When trigonal Ce2O2Se [P-3m1, #164] is calculated with the Hubbard-I limit (on PBEsol, with multiplets scaled to measurement), the Hubbard-I f-ion valence is 3 and the Hubbard-I excitation energy for fⁿ → fⁿ⁺¹ + valence-band hole is 6.4 eV.